Task: estimate the SCAN result for YSn2 [P6/mmm].
Answer: density of states within about 0.2 eV of the Fermi level 0.666 states/eV per atom and mean Fermi velocity 6.312 10⁵ m/s

Task: estimate the rev-vdW-DF2 result for Ti3SSe3Te2 [P3m1, No. 156].
Answer: energy of formation -1.06 eV per atom

Task: estimate the TPSSh result for C10H8BrN3O2 [P2_1/m, No. 11] (+1% equibiaxial strain in (001)).
Answer: calculated smallest direct gap 3.200 eV

Task: estimate the PET-MAD-S 1.6 (machine-learned potential) result for Y6As2SbBi3 [C2/m, No. 12] (external pressure of 4 GPa).
Answer: volume 27.1 Å³ per atom

Task: estimate the PET-MAD-S 1.6 (machine-learned potential) result for LuYN2 [P-3m1, No. 164].
Answer: energy of formation -2.06 eV per atom

Q: What does MACE-MPA-0 (machine-learned potential) give for Sn4AgPd3Ca2 [P-4m2, No. 115] (remark: without LO-TO splitting)?
A: The top optical phonon is 180 cm⁻¹.

Task: estimate the PET-OMat-S (machine-learned potential) result for In2Au2Ni [P-3m1, No. 164].
Answer: elastic constant C11 97.21 GPa, elastic constant C12 99.14 GPa, elastic constant C13 58.62 GPa, elastic constant C33 122.3 GPa and elastic constant C44 21.99 GPa

Task: estimate the PBEsol result for Co4Fe4N [I4/mmm, No. 139].
Answer: density of states within about 0.2 eV of the Fermi level 1.018 states/eV per atom, spin polarisation near the Fermi level -53.44 % and largest spin moment on one atom 2.427 μB

Q: What does HSE03 give for ZrSe3 [P21/m]?
A: The calculated band gap is 0.85 eV.
Measurements on it find a band gap of 1.1 eV (single crystal, 295 K, optical absorption).

Q: What does HISS give for HgFeCd2Te4 [Pmm2, No. 25] (under uniaxial strain of +2.25% in the [010] direction)?
A: The net moment is 0.00 μB per atom.

Q: What does PBEsol give for Ni7Ir [Fm-3m, No. 225] (under uniaxial strain of +1.5% in the [001] direction)?
A: The calculated band gap is 0.00 eV.

Q: What does HSE06 give for Zn2Pb2S3Te [Amm2, No. 38] (external pressure of 1 GPa)?
A: The volume is 27.4 Å³ per atom.

Task: estimate the PBEsol result for Au4HfScSi2 [Amm2, No. 38] (lattice fixed to that of ScHfPt4Si2).
Answer: elastic Debye temperature 288.5 K

Task: estimate the r2SCAN result for Li3Na2RbP2 [R-3m, No. 166].
Answer: elastic constant C33 52.74 GPa, elastic constant C44 21.12 GPa, Poisson's ratio (Hill average) 0.252, longitudinal speed of sound in a polycrystal 4.617 km/s, transverse speed of sound in a polycrystal 2.659 km/s and elastic Debye temperature 307.6 K

Task: estimate the MS2 result for Ni2TaZn [P4/mmm, No. 123] (remark: doubtful).
Answer: mean Fermi velocity 4.004 10⁵ m/s

Q: What does GFN1-xTB (tight binding) give for an isolated sheet of MoWS3Se (uniaxial strain εyy = +2%, y in-plane and ⊥ shortest lattice vector) (remark: without LO-TO splitting)?
A: The top optical phonon is 415 cm⁻¹.

Task: estimate the SCAN result for AgMg2O6I [R3, No. 146].
Answer: median energy of the optical transitions 9.795 eV

Q: What does PBEsol give for Cd5BeS4Te2 [P3m1, No. 156]?
A: The volume is 25.6 Å³ per atom.

Q: What does LDA give for MoNb2TaS8 [Pmm2, No. 25] (under uniaxial strain of +1% in the [100] direction)?
A: The density of states within about 0.4 eV of the Fermi level is 0.594 states/eV per atom.

Q: What does optPBE-vdW give for InCuIrHf [F-43m, No. 216]?
A: The lowest optical phonon at the zone centre (negative if imaginary) is 91.25 cm⁻¹.

Task: estimate the HSE12 result for LaMg2Eu [Fm-3m, No. 225].
Answer: density of states within about 0.2 eV of the Fermi level 0.598 states/eV per atom, spin polarisation near the Fermi level 7.97 % and largest spin moment on one atom 6.772 μB

Task: estimate the PET-MAD-S 1.6 (machine-learned potential) result for GaIn3AsSb3 [Pm, No. 6].
Answer: bulk modulus 47 GPa

Q: What does PBEsol give for Mg2SrBaSi2 [P4mm, No. 99] (under uniaxial strain of -1.2% in the [100] direction)?
A: The density of states within about 0.2 eV of the Fermi level is 0.103 states/eV per atom, the energy relative to the unstrained cell is 0.931 meV/atom and the uniaxial stress, positive in tension is -0.935 GPa.

Q: What does SCAN give for B2 RuGa [Pm-3m]?
A: The density of states within about 0.2 eV of the Fermi level is 0.814 states/eV per atom and the mean Fermi velocity is 5.241 10⁵ m/s.